Calculated properties

r2SCAN + spin-orbit coupling run on Li2HgS2 (space group C2/m) finished: valence-band spin splitting = 0.00 meV, valence-band spin-splitting strength αv = 0.00 eV Å, spin-splitting energy ΔE (CB) = 0.00 meV, linear spin-splitting coefficient of the conduction band = 0.00 eV Å
r2SCAN run on BaLaIn (space group P4/nmm, No. 129) finished: bulk modulus B = 23.5 GPa
r2SCAN+rVV10 run on La5CeP6 (space group C2/m, No. 12) finished: minimum cerium–phosphorus bond distance d_min = 2.97 Å, minimum lanthanum–phosphorus bond distance d_min = 3.01 Å
r2SCAN+rVV10 run on La4RhTe3 (space group P2/c) finished: enthalpy of formation = -1.54 eV/atom
r2SCAN run on Rb2B10O14(OH)4·H2O (space group P-1, No. 2) finished: per-atom electron population of the occupied Rb(4p) states = 6.0, centroid of the occupied Rb 4p PDOS (E_VBM = 0) = -7.73 eV, per-atom electron population of the occupied H(1s) states = 0.4, centroid of the occupied H 1s PDOS (E_VBM = 0) = -6.25 eV, per-atom electron population of the occupied B(2p) states = 1.1, centroid of the occupied B 2p PDOS (E_VBM = 0) = -4.64 eV
r2SCAN+rVV10 run on Ba5Sn2As6 (space group Pbam, No. 55) finished: conduction-band effective mass = 0.21 m0
r2SCAN run on TiIrPtGa (space group I-4m2, No. 119) finished: compression modulus = 235 GPa
r2SCAN run on Mg3Ru2CuSn3 (space group P-62m, No. 189) finished: average interband dielectric loss factor ε″ over the 800–2500 nm band = 30
r2SCAN run on NiSi2P3 (space group Imm2, No. 44) finished: interband imaginary permittivity ε″ at 0.5 eV = 8.1, interband imaginary permittivity ε″ at 0.75 eV = 15, interband imaginary permittivity ε″ at 1 eV = 19, interband imaginary permittivity ε″ at 1.25 eV = 5.4, interband imaginary permittivity ε″ at 1.5 eV = 2.2, interband imaginary permittivity ε″ at 2 eV = 5.3
r2SCAN+rVV10 run on CsSBr2 (space group C2, No. 5) finished: energy offset between the first and second valence bands = 0.21 eV
HSE06 run on CaTi2O4 (space group I41/a, No. 88) finished: calculated minimum vertical gap between the valence and conduction bands = 2.34 eV
r2SCAN run on ScCrPt6 (space group P4/mmm, No. 123) finished: compression modulus = 225 GPa
r2SCAN run on Y2FeSi2 (space group Immm, No. 71) finished: DOS at the Fermi level = 0.46 per eV per atom
r2SCAN+rVV10 run on K3NbSe4 (space group Pnma, No. 62) finished: electron effective mass mn* (density of states) = 2.7 m0, NC (300 K) = 1.1e+20 cm⁻³, ΔE to next CB = 0.00 eV, effective mass of a hole (m*h) = 2.0 m0, mdh* = 1.8 m0, effective DOS Nv (T = 300 K) = 6.2e+19 cm⁻³
r2SCAN run on Mn23B6 (space group Fm-3m) finished: DOS at the Fermi level = 0.57 per eV per atom
r2SCAN run on BaSr4Ca8 (space group C2/m, No. 12) finished: C46 = -0.4 GPa
r2SCAN run on EuTa2O6 (space group P4/mmm) finished: mean Bader atomic volume of europium = 16.1 Å3, mean Bader atomic volume of tantalum = 9.2 Å3, mean Bader atomic volume of oxygen = 14.2 Å3
r2SCAN run on Sr2Mn2O4Se (space group Pnma) finished: Vzz(Sr) = -10.3 ×10²¹ V/m², asymmetry parameter of the electric field gradient at Sr = 0.73, Sr quadrupolar coupling magnitude = 76.3 MHz, frequency of the uppermost Sr NQR line = 12.1 MHz, Vzz(Se) = 7.79 ×10²¹ V/m², asymmetry parameter of the electric field gradient at Se = 0.10
r2SCAN+rVV10 run on Cs2S5 (dicesium pentasulfide) (space group P212121, No. 19) finished: mean Bader atomic volume of cesium = 36.0 Å3, mean Bader atomic volume of sulfur = 29.2 Å3
r2SCAN+U run on FeP2O7 (space group C2/m) finished: spacing between the uppermost valence band and the next one of like spin = 0.03 eV
r2SCAN run on La4InBi (space group C2/c, No. 15) finished: normalized volume derivative of the magnetic moment, (V/M)(dM/dV) = 4.31, bulk modulus B = 37.4 GPa
r2SCAN+rVV10 run on C3S8 (space group P-1, No. 2) finished: cell volume per atom = 20.3 Å3/atom [expt.: volume = 20.98 Å³/atom (diffraction)]
r2SCAN run on Zr4RhC2 (space group Cmcm) finished: reflectance at 450 nm = 41 %, reflectance at 550 nm = 45 %, reflectance at 633 nm = 50 %, reflectance at 650 nm = 50 %
r2SCAN run on Ga2O3 (gallia) (space group Cmc21, No. 36) finished: enthalpy of formation = -1.99 eV/atom [expt.: Ga2O3 (C2/m): formation enthalpy = -1089 kJ/mol (298.15 K)]
HSE06 run on LaGaSe2 (space group Pmc21, No. 26) finished: calculated minimum vertical gap between the valence and conduction bands = 1.61 eV, calculated energy gap including spin-orbit interaction = 0.96 eV
r2SCAN run on RhIr2Ga8 (space group C2/m, No. 12), 193Ir nuclear gamma resonance (NGR) spectrum finished: Ir isomer shift relative to Ir metal = -0.19 mm/s
r2SCAN run on Ba2RuIrGa6 (space group Fm-3m, No. 225) finished: reflectance at 450 nm = 45 %, reflectance at 550 nm = 44 %, reflectance at 633 nm = 44 %, reflectance at 650 nm = 43 %
r2SCAN+U+rVV10 run on (NH4)2Co[B6O7(OH)6]2·4H2O (space group P-1, No. 2) finished: minimum hydrogen–oxygen bond distance d_min = 0.97 Å, minimum nitrogen–hydrogen bond distance d_min = 1.03 Å, minimum boron–oxygen bond distance d_min = 1.36 Å, minimum cobalt–oxygen bond distance d_min = 2.08 Å
r2SCAN + spin-orbit coupling run on C34H30O8 (space group P-1, No. 2) finished: valence-band spin splitting = 0.00 meV, valence-band spin-splitting strength αv = 0.00 eV Å, spin-splitting energy ΔE (CB) = 0.00 meV, linear spin-splitting coefficient of the conduction band = 0.00 eV Å
r2SCAN run on Tl6MoO12 (space group R-3, No. 148) finished: enthalpy of formation = -1.05 eV/atom
r2SCAN run on NaRa2NpO6 (space group Fm-3m, No. 225) finished: energy above the hull (EAH) = 0.0 meV/atom, E_coh = 5.40 eV/atom, D_calc = 8.20 g/cm^3, formation enthalpy with spin-orbit coupling = -2.902 eV/atom
r2SCAN+U run on Sr2CeTaO6 (space group P21/c, No. 14) finished: magnetization = 0.078 T